DFT results

We ran mBEEF on rhombohedral SnFe$_8$Ta$_3$ in R3m and found that its density of states within about 0.4 eV of the Fermi level is 0.766 states/eV per atom, its spin polarisation near the Fermi level is -15.81 % and its largest spin moment on one atom is 2.007 μB.

Measurements on LiGeSe2 (P-1) find a = 6.773, b = 8.68, c = 10.63 Å (single crystal, 296 K, single-crystal X-ray diffraction, on the paper's own axes). We ran hybrid DFT (HSE06) on triclinic LiGeSe$_2$ in P-1 and found that its lattice constant a is 6.909 Å, its lattice constant b is 8.770 Å and its lattice constant c is 10.74 Å.